Simulation summary

When Zn₂Si₅P₄H₄ (No. 122) is calculated with r2SCANh, the calculated band gap Eg is 0.84 eV.
We ran DFT (r2SCAN) on Nb₄Zr₄AgBa₄K₃O₂₄ (No. 215) (temperature: 300) and found that its r2SCAN BTE lattice thermal conductivity along c at room temperature is 3.90 W/(m·K).
We ran DFT (r2SCAN) on L21 FeRu₂Si and found that its E_f is -0.46 eV per atom.
When NbMoO₄ (niobium molybdenum oxide) (No. 113) is calculated with r2SCAN+U, the calculated Kane energy at the minimum direct band gap is 0.03 eV, the calculated energy of the absorption threshold above the fundamental gap is 0.06 eV, the birefringence value (Δn) at λ = 589 nm is 0.453 and the index of refraction n for 589 nm light is 2.96.
When Re₃W₄CN₂ (No. 187) is calculated with DFT (r2SCAN), the E_f is -0.20 eV per atom.
When the (211) surface plane of V₆IrSi (vanadium iridium silicide) (No. 210) is calculated with DFT (r2SCAN), the surface formation energy is 2.99 J m⁻².
We ran HSE06 with spin-orbit coupling where it matters, at 300 K on InAsSe3 (P3m1) and found that its m*_DOS,e (HSE06) is 0.25 m_e.
We ran DFT (r2SCAN) on Ir₃RhSb₄Se₄ (No. 146) and found that its average volume per atom is 20.1 A^3/atom.
We ran r2SCAN+rVV10 on the (001) surface of alpha-SnO (P4/nmm) and found that its surface formation energy is 0.27 J m⁻².
When a (100)-oriented In₄AsSe₃ surface (No. 221) is calculated with DFT (r2SCAN), the surface formation energy is 0.30 J m⁻².
When TaGeAs (No. 129) is calculated with DFT (PBEsol), the K0 is 161 GPa.
When intermetallic Sr₆NiIn₂ (No. 189) is calculated with DFT (r2SCAN), the shear modulus of elasticity is 9 GPa and the elastic modulus is 23 GPa.
When SrSn₃O₄ (strontium tin oxide) (No. 190) is calculated with hybrid DFT (HSE06), the E_f is -1.66 eV per atom.
We ran DFT (r2SCAN) on Ca₂Ba₂Sb₂O (No. 139) and found that its optical dielectric constant calculated with r2SCAN is 8.00.
We ran DFT (r2SCAN) on the (001) surface of Nb8InSb (P4/mmm) and found that its surface formation energy is 1.11 J m⁻².
In the lab, BiS2 (monoclinic high-pressure phase, C2/m) shows a band gap of 1.1 eV (powder, UV-Vis-NIR spectroscopy). When bismuth disulfide (No. 12) is calculated with hybrid DFT (HSE06), the calculated band gap Eg is 1.73 eV.
When AgNa₂PS₄ (No. 121) is calculated with DFT (r2SCAN), the magnetization M is 0.00 μ_B/atom.
We ran HSEsol on Ba₃V₂S₈ (barium vanadium sulfide) (No. 166) and found that its calculated minimum direct band gap is 2.34 eV, its crystal density is 3.93 g/cm3 and its ΔE vs. competing phases is 43 meV per atom.
We ran DFT (r2SCAN) on Cs₃Cu₅O₄ (cesium copper oxide) (No. 12) and found that its E_f is -0.90 eV per atom.
We ran hybrid DFT (HSE06) on Ag₂ZnPtO₄ (silver zinc platinum oxide) (No. 13) and found that its calculated minimum direct band gap is 2.41 eV, its calculated Eg^SOC is 2.29 eV, its crystal density is 8.62 g/cm3 and its ΔE vs. competing phases is -47 meV per atom.
When Th2CF2 (P-3m1) (spin-orbit: if heavy) is calculated with Ziman's formula (on r2SCAN's electron-phonon coupling, with PBEsol's spin-orbit correction), the phonon-limited TCR at room temperature (r2SCAN, including any SOC correction) is 0.374 % per K.
We ran DD-r2SCANH with spin-orbit coupling on barium bromate (No. 205) and found that its calculated band gap Eg is 6.17 eV.
When AgAlSnSe₄ (silver aluminum tin selenide) (No. 82) is calculated with TASK, the calculated Eg,dir^TASK − Eg,fund^TASK is 0.00 eV.
We ran Boltzmann equation in PET-OMat, on a structure that the potential relaxed and DFT didn't on Ni₃Hg₂TeO₈ (No. 212) (temperature: 300) and found that its average lattice thermal conductivity at room temperature from the Boltzmann transport equation with a machine-learned potential is 1.14 W/(m·K), its lattice contribution to the thermal conductivity at room temperature, maximum over all directions (Boltzmann transport, machine-learnt potential) is 1.14 W/(m·K), its MLIP-BTE phonon thermal conductivity at room temperature, minimised over all directions is 1.14 W/(m·K), its max/min LTC anisotropy at room temperature (MLIP-BTE) is 1.00, its MLIP-BTE average κ_lat at room temperature with no isotope scattering is 1.14 W/(m·K) and its average fractional linewidth Γ/ω at room temperature from the phonon BTE with an ML potential is 4.02 %.
When LaAsS (No. 62) is calculated with r2SCAN+D4, the K0 is 78 GPa.
We ran HSE06+D3 on ordered Cd₀.₅Zn₀.₅Cl₂ (No. 111) and found that its average volume per atom is 26.2 A^3/atom.
We ran hybrid DFT (HSE06) on GdBiCr₂O₆ (gadolinium bismuth chromium oxide) (No. 26) and found that its calculated band gap Eg is 4.13 eV.
When Si8C8H3 (P63) is calculated with DFT (r2SCAN), the crystal density is 2.72 g/cm3, the ΔE vs. competing phases is 30 meV per atom and the cohesive energy is 5.79 eV per atom.
When intermetallic YZrAl₆ (No. 123) is calculated with anisotropic Eliashberg theory in r2SCAN, the anisotropic Eliashberg Tc (r2SCAN) is 0.0 K.
We ran phonons at Γ and the response to a field (r2SCAN+rVV10) on Ag₂GeTe₃ (No. 36) (temperature: 600, bands: hse06, carriers: holes, doping: 19) and found that its ε_static as supplied to AMSET is 15.6 and its ħω_po is 17 meV.
We ran DFT (r2SCAN) on Ba2WO5 (Pnma) and found that its shear modulus of elasticity is 48 GPa and its elastic modulus is 122 GPa.
We ran DFT (r2SCAN) on Mg₃Ti₄N₇ (magnesium titanium nitride) (No. 12) and found that its average volume per atom is 9.7 A^3/atom.